Calculated properties

Q: What does rev-vdW-DF2 give for CuFeSe2 (P-42m)?
A: The formation energy per atom is -0.3 eV/atom.

Measurements on Al1 Cl3 (C2/m) find a formation enthalpy of -704.3 kJ/mol (298.15 K, evaluated thermochemical table).
Q: What does LAK give for Al1 Cl3 (C2/m, No. 12)?
A: The formation energy per atom is -1.8 eV/atom.

Task: estimate the optB88-vdW result for Lu1 Si1 (Cmcm, No. 63).
Answer: average volume per atom 20 A^3/atom

Experimentally, C2 K2 Mg1 O6 (R-3m) has a bulk modulus of 57 GPa (single crystal, synchrotron single-crystal XRD in a diamond-anvil cell).
Task: estimate the PET-OMat, Reuss's bound at 300 K, on a structure that the potential relaxed and DFT didn't result for C2 K2 Mg1 O6 (R-3m, No. 166).
Answer: compression modulus 31 GPa

Experimentally, AlP (F-43m) has a zone-centre TO phonon of 439.4 cm⁻¹ (zincblende, single crystal).
Q: What does AM05 give for B3 AlP (remark: without LO-TO splitting)?
A: The highest Γ-point phonon frequency is 433 1/cm.

As measured, Bi7 F11 O5 (C2) has a band gap of 4.05 eV (UV-vis diffuse reflectance).
Task: estimate the r2SCANh result for Bi7 F11 O5 (C2, No. 5).
Answer: theoretical electronic band gap 5.3 eV

As measured, ZnCO3 (R-3c) has a formation enthalpy of -812.78 kJ/mol (smithsonite, 298 K).
Task: estimate the SCAN result for calcite-type ZnCO$_{3}$.
Answer: formation energy per atom -1.6 eV/atom

Experiment gives Ba1 Fe2 Se3 (Pnma) a Debye temperature of 183 K (polycrystal, calorimetric, T^3 term of a T^3 + T^5 fit to low-temperature heat capacity).
Q: What does r2SCAN+D3 give for Ba1 Fe2 Se3 (Pnma, No. 62)?
A: The longitudinal wave velocity v$_{l}$ is 3.47 km s⁻¹, the shear sound velocity is 1.90 km s⁻¹ and the characteristic Debye temperature Θ is 215 K.

Task: estimate the B3LYP result for NaCaB$_{5}$O$_{6}$(OH)$_{6}$·5H$_{2}$O (P-1, No. 2).
Answer: C$_{33}$ 59.1 GPa, C$_{44}$ 16.0 GPa and C$_{66}$ 12.3 GPa

In experiments on LaCuO2 (R-3m), a = 3.833, c = 17.092 Å (delafossite).
Q: What does r2SCANh give for delafossite LaCuO$_{2}$?
A: The lattice constant a is 3.844 angstrom and the c lattice constant is 16.918 angstrom.

In the lab, CsAu (Pm-3m) shows a volume of 38.71 Å³/atom (diffraction).
Task: estimate the r2SCANh result for CsCl-type CsAu (Pm-3m).
Answer: average volume per atom 39 A^3/atom

As measured, Eu1 Li1 P1 Se4 (Ama2) has a = 10.559, b = 10.415, c = 6.492 Å (crystal structure refinement, on the paper's own axes).
Task: estimate the rev-vdW-DF2 result for Eu1 Li1 P1 Se4 (Ama2, No. 40).
Answer: lattice constant a 9.736 angstrom, unit cell dimension b 9.819 angstrom and c lattice constant 7.296 angstrom

Experimentally, LaRhO3 (Pnma) has a band gap of 1.6 eV (perovskite, approximate value).
Q: What does optB86b-vdW give for perovskite LaRhO$_{3}$?
A: The theoretical electronic band gap is 0.6 eV.

Q: What does HSE06+D3 give for orthorhombic ZnSiN$_{2}$ (Pna2$_{1}$, No. 33)?
A: The theoretical electronic band gap is 5.0 eV.

Q: What does HSEsol give for H2 Mg7 O16 Si4 (C2, No. 5) (remark: in the model cell's axes, which needn't be the real crystal's)?
A: The C$_{11}$ is 272 GPa, the C$_{12}$ is 70.7 GPa, the C$_{13}$ is 93.7 GPa, the C$_{33}$ is 296 GPa, the C$_{44}$ is 94.2 GPa and the C$_{66}$ is 88.7 GPa.

Task: estimate the vdW-DF-cx result for NiCO3 (R-3c) (remark: in its own antiferromagnetic order).
Answer: total magnetic moment per atom 0.0 μB per atom

When CsH2PO4 (P21/m) is measured, a = 7.907, b = 6.388, c = 4.888 Å (monoclinic, paraelectric room-temperature phase, 300 K, powder X-ray diffraction, on the paper's own axes).
Task: estimate the BLYP result for CsH2PO4 (P21/m).
Answer: lattice constant a 5.038 angstrom, unit cell dimension b 6.598 angstrom, c lattice constant 8.275 angstrom and β 109.50 degrees

Experimentally, WSe2 (P63/mmc) has a formation enthalpy of -190.2 kJ/mol (298.15 K, third-law evaluation of vapour pressures at 1173-1423 K, uncertainty 10 kJ/mol, Knudsen effusion).
Q: What does rVV10 give for 2H-WSe$_{2}$ (P6$_{3}$/mmc, No. 194)?
A: The formation energy per atom is -0.4 eV/atom.

Q: What does AM05 give for Ba4B11O20F (Cmc21)?
A: The theoretical electronic band gap is 5.1 eV.

In experiments on Rh1 Sb3 (Im-3), the bulk modulus is 95 GPa (skutterudite, powder, 298 K, Birch fit below 10 GPa, B0' fixed at 6, high-pressure XRD).
Q: What does PBEsol give for Rh1 Sb3 (Im-3, No. 204)?
A: The compression modulus is 101 GPa.

Q: What does PBE give for Mn2 Ta1 (P6$_{3}$/mmc, No. 194) (remark: in its own antiferromagnetic order)?
A: The total magnetic moment per atom is 0.0 μB per atom.

When B1 Li2 Pd3 (P4332) is measured, the Debye temperature is 228 K (from the heat capacity).
Q: What does PBEsol give for B1 Li2 Pd3 (P4$_{3}$32, No. 212)?
A: The longitudinal wave velocity v$_{l}$ is 4.89 km s⁻¹, the shear sound velocity is 2.17 km s⁻¹ and the characteristic Debye temperature Θ is 308 K.

Task: estimate the r2SCAN+rVV10 result for Rb4Ge(P2Se6)2 (Pca21).
Answer: cohesive energy 3.23 eV/atom

Experiment gives GdAs (Fm-3m) a = 5.86 Å (NaCl structure).
Q: What does revPBE give for GdAs (Fm-3m)?
A: The lattice constant a is 5.935 angstrom.